DFT results

- SiNi6Al (P4/mmm): GGA-PBE calculated band gap 0.00 eV
- Mg3HgS3Se (P3m1): GGA-PBE calculated smallest direct gap 1.224 eV
- TiSrGeO5 (P2_1/c), ε_biax = -1.2% in the (001) plane: GGA-PBEsol electron effective mass 1.03 electron masses
- tetragonal zirconium oxide sulfide (P4/nmm): GGA-PBEsol volume 13.4 Å³ per atom; vs experimental value: ZrOS (P213): volume 15.40 Å³/atom (diffraction)
- MoSSe (P-6m2): vdW-DF-cx volume 18.7 Å³ per atom
- Ga7P4Sb3 (Cm): PET-MAD-S 1.6 (machine-learned potential) formation energy -0.34 eV per atom
- FeSi-type ruthenium monosilicide (P2_13): HSE06@PBE (remark: doubtful: the step to a band edge, which was taken from another method's bands, may not hold here) calculated smallest direct gap 0.579 eV; vs experimental value: band gap 0.31 eV (activated resistivity)
- ZnGeCSe (I2_12_12_1), 10 GPa: GGA-PBEsol longest distance from Ge to its first shell of neighbours 1.907 Å, change in volume -7.850 %
- Al2ScLaO6 (P-3m1): GGA-PBE volume 12.1 Å³ per atom
- Ge2SSe, sheet: r²SCAN+rVV10 ionization energy 4.43 eV
- AuTe2I (Pmma), -2.4% biaxial strain in the (001) plane: r²SCAN volume 31.2 Å³ per atom; vs experimental value: unstrained AuTe2I (Pmma): volume 30.24 Å³/atom (diffraction)
- ZnAg2GeS4 (I-42m): GGA-PBE formation energy -0.36 eV per atom; vs experimental value: ZnAg2GeS4 (phase not stated): formation enthalpy -448.9 kJ/mol (298.15 K, from equilibrium with GeS, Ge and ZnS, extrapolated from about 500 K, EMF of galvanic cells)
- Ti2ScKO6 (P4/mmm): LDA hole mass (harmonic mean over directions) 1.069 m_e
- Ag3Li3PAs (P3m1), 5 GPa: GGA-PBE calculated band gap 0.00 eV
- α-V2O5 (Pmmn), -3.6% biaxial strain in the (001) plane: GGA-PBEsol (remark: doubtful) electron effective mass 3.53 electron masses
- Co2RuSi6 (P-3m1), 5 GPa: GGA-PBE lattice constant a 3.769 Å, lattice constant c 9.664 Å, density 5.411 g/cm³, mean distance to the nearest neighbour 2.288 Å, shortest distance from Si to its first shell of neighbours 2.236 Å, longest distance from Si to its first shell of neighbours 2.669 Å
- NbVN2 (P3m1), 3 GPa: GGA-PBE density of states within about 0.2 eV of the Fermi level 0.539 states/eV per atom, mean Fermi velocity 2.673 10⁵ m/s
- Al2SeS (P-6m2), cell parameters taken from Ga2SeS: optB88-vdW calculated smallest direct gap 2.112 eV
- Zr3Hf3N8 (Imm2): HSE calculated band gap 1.75 eV
- Ta3Pt2Nb (Pmc2_1): LDA density 16.97 g/cm³, mean distance to the nearest neighbour 2.656 Å, lattice constant a 4.583 Å, lattice constant b 8.022 Å, lattice constant c 5.462 Å, mean distance from the Ta site to its first shell of neighbours 2.801 Å
- HfSi2O6 (C2/c): MACE-MPA-0 (machine-learned potential) shear modulus (Hill average) 54.54 GPa, Young's modulus (Hill average) 137.2 GPa, Poisson's ratio (Hill average) 0.258, longitudinal speed of sound in a polycrystal 5.961 km/s, transverse speed of sound in a polycrystal 3.404 km/s, elastic Debye temperature 479.4 K
- AlGaAsP (Pmm2), -1.2% biaxial strain in the (010) plane: GFN1-xTB (tight binding) energy relative to the unstrained cell 2.593 meV/atom, mean in-plane stress, positive in tension -1.581 GPa
- Sn2S2SeTe (P3m1): PBE+D3(BJ) volume 25.1 Å³ per atom
- Sc2YLaO6 (P-3m1): mBJ electron effective mass 1.15 electron masses
- molybdenum monophosphide (P6_3/mmc), optimized from the NiAs prototype: PET-OMAD-S (machine-learned potential) formation energy -0.67 eV per atom
- NbScS4 (I-4): B3LYP calculated smallest direct gap 3.354 eV
- 4H-carborundum: r²SCAN lattice constant a 3.077 Å, lattice constant c 10.07 Å, density 3.225 g/cm³, mean distance to the nearest neighbour 1.884 Å, shortest distance from Si to another atom 1.883 Å; vs experimental value: a = 3.073, c = 10.115 Å (4H), density 3.21 g/cm³ (4-layer polytype, ceramic, sintered, mixed 4H/6H, powder with 0.6 wt% O)
- Al2Ga2InP5 (Imm2): LDA longest distance from Al to its first shell of neighbours 2.361 Å
- ZnCdTe2 (P3m1): rSCAN (remark: doubtful: it includes the strain energy of another functional's geometry) formation energy -0.54 eV per atom
- tausonite (strontium titanium trioxide), 5 GPa: GGA-PBE volume 11.9 Å³ per atom; vs experimental value: SrTiO3 (Pm-3m) at ambient pressure: volume 11.91 Å³/atom (diffraction)
- Cd3ZnSe4 (P-43m): PBEsol+D3(BJ) Poisson's ratio (Hill average) 0.370, longitudinal speed of sound in a polycrystal 3.802 km/s, transverse speed of sound in a polycrystal 1.728 km/s, elastic Debye temperature 196.7 K
- wurtzite gallium(III) antimonide, ε_biax = -0.5% in the (0001) plane: GGA-PBEsol lowest optical phonon at the zone centre (negative if imaginary) 37.59 cm⁻¹